Calculated properties

crystal & symmetry & case & expt. & functional & remark & result \\
\hline
NaCl-type neodymium antimonide & - & - & saturation moment per atom = 1.405 μB (single crystal, in a saturating field, 1.8 K, high-field magnetization) & r²SCAN+rVV10 & 4f moments left out & net magnetization 0.00 μ_B/atom \\
rhombohedral LuBi$_3$O$_6$ & R-3, No. 148 & lead atom occupying a bismuth lattice site (PbBi) & - & the study of a defect (r²SCAN, against HSE06's band edges) & - & E$_f$(defect) at E$_F$ = (E$_V$ + E$_C$)/2 for the most favorable chemical potentials -0.09 eV \\
triclinic Ca$_3$Al$_2$O$_6$ (tricalcium aluminate) & P1, No. 1 & - & Ca3Al2O6 (β, Pa-3): density = 3.04 g/cm³ & r2SCAN & - & ρ 2.83 g/cm³; formation energy with respect to competing phases 61 meV/atom; cohesive energy E$_c$ 6.00 eV/atom \\
orthorhombic Rb$_3$NbTe$_2$Se$_2$ & Pnma, No. 62 & - & - & r²SCAN+rVV10 & - & net magnetization 0.00 μ_B/atom \\
tetragonal Fe$_6$AlGe(210) surface & P4/mmm, No. 123 & - & - & r2SCAN & - & γ$_{surf}$ 2.26 J/m² \\
NaTbSi2O6 & P-1 & - & - & r2SCAN & - & enthalpy of formation -3.16 eV/atom \\
tetragonal NbAs (niobium arsenide) & I4$_1$md, No. 109 & partner: Ag(111) & - & a learned potential, on a structure that it relaxed and DFT didn't & - & MLIP work of adhesion W$_{ad}$ with Ag(111) (MLIP-relaxed structure, no DFT relaxation) 2.87 J/m²; MLIP wetting ratio with Ag(111) (MLIP-relaxed structure, no DFT relaxation) 1.17 \\
Nd63Sc & Fm-3m & - & - & r2SCAN & 4f moments left out & net magnetization 0.00 μ_B/atom \\
BaMg2Pt & Cmcm & - & - & r²SCAN+rVV10 & - & volume 26.4 Å3/atom \\
monoclinic BaMn$_3$O$_6$ & C2/m, No. 12 & - & - & r²SCAN+U & - & shear modulus G 69 GPa; modulus of elasticity 176 GPa \\
orthorhombic MnFe$_{14}$Si & Cmmm, No. 65 & chlorine interstitial (Cl$_{i}$) & - & r2SCAN & - & single-atom chlorine binding energy in the host -3.65 eV; lattice volume expansion due to a single chlorine interstitial 22.6 Å³; difference in total cell magnetic moment (with minus without one interstitial Cl atom) 1.69 μ_B \\
tetragonal MgPd$_5$Ag$_2$(001) surface & I4/mmm, No. 139 & - & - & r2SCAN & - & γ$_{surf}$ 1.39 J/m² \\
LiPdSb & P63/mmc & - & - & PBEsol & - & volume 17.4 Å3/atom \\
cubic IrSbTe(210) surface & P2$_1$3, No. 198 & - & - & r2SCAN & - & γ$_{surf}$ 1.32 J/m² \\
rhombohedral HgGa$_4$Sb$_4$Te & R3m, No. 160 & - & - & r²SCAN+rVV10 & - & volume 29.6 Å3/atom \\
Sr2LaSbO6 & P21/c & - & - & HSE06 & - & enthalpy of formation -2.67 eV/atom \\
tetragonal ordered Mg$_{0.2}$Zn$_{0.8}$S & I-4, No. 82 & - & - & r2SCAN & - & ion-clamped dielectric constant (r²SCAN) 5.04 \\
zinc-blende beryllium sulfide & F-43m, No. 216 & nitrogen atom occupying a sulfur lattice site (NS) & - & the study of a defect (r²SCAN, against HSE06's band edges, with one trapped carrier's self-interaction removed) & - & E$_f$(defect) at E$_F$ = (E$_V$ + E$_C$)/2 for the most favorable chemical potentials 0.99 eV \\
tetragonal ordered NaBr$_{0.5}$Cl$_{0.5}$ & P4/mmm, No. 123 & - & - & r2SCAN & - & ρ 2.76 g/cm³; formation energy with respect to competing phases 13 meV/atom; cohesive energy E$_c$ 3.14 eV/atom \\
tetragonal Zn$_2$GeS$_4$ & I-42m, No. 121 & neutral vacancy on the sulfur sublattice (VS), at the S-rich extreme & - & r2SCAN & - & E$_{form}$ 2.41 eV \\
GdTl & P4/mmm & - & - & r2SCAN & - & net magnetization 0.00 μ_B/atom \\
monoclinic Ba$_2$Sn$_3$O$_8$ & C2/m, No. 12 & - & - & r2SCAN & - & ρ 5.97 g/cm³; formation energy with respect to competing phases 44 meV/atom; cohesive energy E$_c$ 5.06 eV/atom \\
orthorhombic Sr$_2$SnS$_4$ & Ama2, No. 40 & - & volume = 26.61 Å³/atom (diffraction) & r2SCAN & - & volume 27.3 Å3/atom \\
rhombohedral SrSn$_3$Se$_4$ & R-3m, No. 166 & - & - & r²SCAN+rVV10 & - & enthalpy of formation -0.89 eV/atom \\